{"formula": "SiF4", "sg": "C2/c", "xc": "HSE06+D3(BJ)", "mean atomic volume [A^3/atom]": 15.0, "measured": "SiF4 (I-43m): volume 15.83 Å³/atom (diffraction)"}
{"formula": "Ga3AsTe3", "sg": "R3m", "case": "under 6 GPa", "xc": "PET-OMAD-S (machine-learned potential)", "mean atomic volume [A^3/atom]": 21.6}
{"formula": "Hf6CN5", "sg": "C2/m", "case": "-0.8% uniaxial strain along [010]", "xc": "MACE-MPA-0 (machine-learned potential)", "mean atomic volume [A^3/atom]": 11.7}
{"formula": "InCsI3", "sg": "R-3", "case": "(0001) in-plane biaxial strain of +0.75%", "xc": "CHGNet 0.3.0 (machine-learned potential)", "mean atomic volume [A^3/atom]": 51.4}